DFT results

At the revTPSS level, Ba2Ta2O7 (space group Fd-3m) shows a computed VBM–CBM gap of 1.2 eV.
At the vdW-DF-cx level, InVCSn (space group P3m1) (at a pressure of 0.5 GPa) shows a computed VBM–CBM gap of 0.0 eV.
At the r2SCAN level, PtAu3Bi2Sn2 (space group P3m1) shows a computed VBM–CBM gap of 0.0 eV.
At the BLYP level, KLaTi2O6 (space group P4/mmm) shows a computed VBM–CBM gap of 1.7 eV.
At the PBE level, InAl2As2P (space group P3m1) shows a computed VBM–CBM gap of 0.9 eV.
In experiments on unstrained AlN (zincblende, F-43m), the band gap is 5.4 eV (0 K). At the GW (G₀W₀@PBE) level, AlN (space group F-43m) (+1.6% equibiaxial strain in (110), other strain components zero) shows a computed VBM–CBM gap of 4.6 eV.
According to MS2, Al3PAs2 (space group P3m1) has a computed VBM–CBM gap of 1.8 eV.
Experimentally, InP (P63mc) has a band gap of 1.42 eV (nanostructure, 300 K, photoluminescence). At the HSE06+D3(BJ) level, wurtzite InP shows a computed VBM–CBM gap of 1.6 eV.
At the r2SCAN level, ordered Ta0.6Nb0.4C (space group C2/m) (under uniaxial strain of +1% in the [010] direction) shows a computed VBM–CBM gap of 0.0 eV.
At the HSE06@PBE level, LuGaAl2O6 (space group R3) shows a computed VBM–CBM gap of 5.6 eV.
Measurements on In2O3 (cubic bixbyite, Ia-3) find a band gap of 2.7 eV (single crystal, photoemission). According to HSE06@PBE, In2O3 (space group P6/mmm) has a computed VBM–CBM gap of 1.9 eV.
According to PBEsol, YSc2InN4 (space group I-4m2) has a computed VBM–CBM gap of 0.7 eV.
According to PBE, ScSi2VO8 (space group I-4m2) has a computed VBM–CBM gap of 1.0 eV.
According to HSE03, TeSe2 (space group P43212) (-1% biaxial strain parallel to (110)) (remark: doubtful: the step to a band edge, which was taken from another method's bands, may not hold here) has a computed VBM–CBM gap of 0.8 eV.
At the r2SCAN level, BaC2 (space group I4/mmm) (on the lattice of CaC2) shows a computed VBM–CBM gap of 0.0 eV.
At the LDA level, a two-dimensional (2D) nanosheet of Sb2SeTe2 (in-plane strain: +1.2%, biaxial) shows a computed VBM–CBM gap of 0.7 eV.
According to HSE06@PBE, ordered Hf0.5Zr0.5O2 (space group P-4m2) has a computed VBM–CBM gap of 6.3 eV.
Experimentally, unstrained CaRuO3 (Pnma) has a band gap of 0 eV (a metal, no gap). According to PBE+rVV10L, cubic perovskite CaRuO3 (cell parameters taken from SrRuO3) has a computed VBM–CBM gap of 0.0 eV.
According to PBE0@PBE, InGaSSe (space group P3m1) (+2.4% biaxial strain in the (0001) plane, other dimensions held) has a computed VBM–CBM gap of 1.5 eV.
According to PBE, SrAl2Si2 (space group P-3m1) (-3% biaxial strain parallel to (0001)) has a computed VBM–CBM gap of 0.0 eV.
According to GLLB-SC, Sc2Ge2S5 (space group P-3m1) has a computed VBM–CBM gap of 1.6 eV.
At the LDA level, Sr2HfSnO6 (space group P4/mmm) shows a computed VBM–CBM gap of 2.3 eV.
At the HSE06@PBE level, ordered WS1.5Se0.5 (space group P3m1) (at a pressure of 1.5 GPa) shows a computed VBM–CBM gap of 1.3 eV.
At the LAK level, Ti4CrC5 (space group R-3m) (-1.5% biaxial strain in the (0001) plane, other dimensions held) shows a computed VBM–CBM gap of 0.0 eV.
At the PW91 level, W2MoSi6 (space group C222) (under uniaxial strain of -0.75% in the [100] direction) shows a computed VBM–CBM gap of 0.0 eV.
As measured, unstrained ScN (Fm-3m) has a band gap of 0.9 eV. According to GLLB-SC, ScN (space group P63/mmc) (+0.75% biaxial strain parallel to (0001)) has a computed VBM–CBM gap of 1.8 eV.
According to LDA, a two-dimensional (2D) nanosheet of ordered Mg0.5Cd0.5I1.25Cl0.75 (in-plane strain: +2%, biaxial) has a computed VBM–CBM gap of 2.2 eV.
Measurements on unstrained BaTiO3 (perovskite, P4mm) find a band gap of 3.3 eV (approximate). At the r2SCANh level, rhombohedral BaTiO3 (under uniaxial strain of -1.6% in the [0001] direction) shows a computed VBM–CBM gap of 3.4 eV.
According to PBEsol+D3, ordered GaP0.25Sb0.75 (space group Amm2) has a computed VBM–CBM gap of 0.0 eV.
At the HSE06@PBE level, TaSbO5 (space group P2/m) shows a computed VBM–CBM gap of 2.6 eV.
In the lab, PbBr2 (Pnma) shows an optical gap of 3.93 eV (8 K, two-photon excitation spectroscopy). At the PBE0@PBE level, PbBr2 (space group Cmce) shows a computed VBM–CBM gap of 4.0 eV.
At the LDA level, ordered YIn0.5Ga0.5O3 (space group R3) ([1-100], [0001] shear strain component = +3%) shows a computed VBM–CBM gap of 2.7 eV.